{"compound": "Na2PbHgCl6 (sodium lead mercury chloride)", "space_group": "No. 146", "method": "DFT-LDA", "average high-frequency dielectric constant": 3.932, "polarization-averaged long-wavelength refractive index": 1.983}
{"compound": "Sr2RuInO6 (strontium ruthenium indium oxide)", "space_group": "No. 225", "method": "SevenNet-0 (machine-learned potential)", "remark": "not the ground state", "Voigt–Reuss–Hill shear modulus [GPa]": 53.26, "aggregate Young's modulus Y (VRH) [GPa]": 143.1, "C11 [GPa]": 241.1, "C12 [GPa]": 108.0, "C44 [GPa]": 45.87, "Hill-averaged Poisson ratio": 0.343}
{"compound": "WO3 (tungsten oxide)", "space_group": "No. 221", "measured": "WO3 (P21/c): volume 13.24 Å³/atom (diffraction)", "method": "DFT-LDA", "mean atomic volume [Å³/atom]": 13.6}
{"compound": "MgSnP2", "space_group": "I-42d", "system": "+2.4% uniaxial strain along [110]", "method": "SevenNet-l3i5 (machine-learned potential)", "strain-induced change in total energy [meV per atom]": 3.165, "applied uniaxial stress (σ > 0 for tension) [GPa]": 1.661}
{"compound": "ordered Zr0.5Ti0.5AgSi2", "space_group": "No. 99", "method": "DFT (PBEsol)", "lowest zone-center optical phonon frequency (negative if imaginary) [cm-1]": 62.36, "basal-plane ρe-ph at 300 K [uOhm cm]": 33.57, "300 K lattice-scattering resistivity along c [uOhm cm]": 42.95, "electron-phonon interaction constant lambda": 0.383, "electron mean free path (EMFP) at 300 K [nm]": 5.570}
{"compound": "ordered SrTe0.6S0.2Se0.2", "space_group": "No. 8", "method": "r2SCAN meta-GGA", "remark": "without LO-TO splitting", "top zone-centre optical mode [cm-1]": 188}
{"compound": "C15 Pt2Na", "method": "r2SCAN meta-GGA", "electrical resistivity at 300 K [uOhm cm]": 11.4}
{"compound": "GeV2S4Se2", "space_group": "No. 164", "method": "rVV10+SOC", "net magnetization [Bohr magnetons per atom]": 0.21}
{"compound": "In3GaAl2Sb6", "space_group": "Pmm2", "method": "DFT-LDA", "remark": "doubtful: it includes the strain energy of another functional's geometry", "formation enthalpy [eV per atom]": -0.13}
{"compound": "CaGe2O5", "space_group": "P-1", "system": "-1% biaxial strain in the (100) plane", "method": "HSE06+BSE", "n(589 nm) with excitonic effects": 1.896}
{"compound": "BiZnAsSe", "space_group": "No. 160", "method": "optB88-vdW", "formation enthalpy [eV per atom]": -0.24}
{"compound": "ordered ZnSe0.5Te0.5", "space_group": "No. 59", "method": "DFT-LDA", "mean atomic volume [Å³/atom]": 20.4}
{"compound": "BaAgO2", "space_group": "P4/mmm", "method": "DFT-LDA", "mean atomic volume [Å³/atom]": 15.7}
{"compound": "Mg2CdZn2O5", "space_group": "R-3m", "system": "+1.5% uniaxial strain along [1-100], other dimensions held", "method": "BEEF-vdW", "calculated band gap [eV]": 1.40}
{"compound": "ordered Si1.5Ge0.5C3", "space_group": "No. 8", "system": "+1.5% (100) biaxial strain", "method": "DFT (PBEsol)", "strain-induced change in total energy [meV per atom]": 6.652, "average of the two in-plane principal stresses (tension taken as positive) [GPa]": 6.906}
{"compound": "LiCuTe (lithium copper telluride)", "space_group": "No. 216", "method": "PET-OMat-S (machine-learned potential)", "formation enthalpy [eV per atom]": -0.49}
{"compound": "1T-TaSe2", "space_group": "No. 164", "system": "uniaxial strain ∥ [11-20]: +1.6%, transverse dimensions constant", "measured": "unstrained TaSe2 (P63/mmc): band gap 0 eV (a metal, no gap)", "method": "HSE06+D3(BJ)", "calculated band gap [eV]": 0.00}
{"compound": "In2MgGeN4", "space_group": "No. 121", "method": "MS1", "calculated direct gap Eg,dir [eV]": 1.015}
{"compound": "CdCaAsH", "space_group": "No. 186", "method": "PBEsol+D3(BJ)-ATM", "C13 [GPa]": 32.72, "C33 [GPa]": 82.59, "C44 [GPa]": 41.52, "Hill-averaged Poisson ratio": 0.230, "polycrystalline longitudinal sound velocity [km/s]": 4.565, "transverse elastic wave velocity in the polycrystal [km/s]": 2.704}
{"compound": "AuAgBeSiS4", "space_group": "No. 82", "method": "DFT (PBEsol)", "electron band mass [m_e]": 0.22}
{"compound": "intermetallic NiAuIn2", "space_group": "No. 123", "system": "at p = 10 GPa", "method": "r²SCAN+SOC", "density of states within about 0.2 eV of the Fermi energy [states/eV per atom]": 0.250, "average Fermi velocity [10⁵ m/s]": 11.03}
{"compound": "Au2SrSiSSe3", "space_group": "No. 1", "system": "constrained to the SrAg2SiSSe3 lattice", "method": "r2SCAN meta-GGA", "lowest zone-center optical phonon frequency (negative if imaginary) [cm-1]": 27.43}
{"compound": "BiSAt", "space_group": "No. 11", "method": "r2SCAN meta-GGA", "lowest zone-center optical phonon frequency (negative if imaginary) [cm-1]": 35.50, "average high-frequency dielectric constant": 7.588, "polarization-averaged long-wavelength refractive index": 2.755}
{"compound": "AgSi2P3", "space_group": "Imm2", "method": "DFT (PBEsol)", "mean atomic volume [Å³/atom]": 19.1}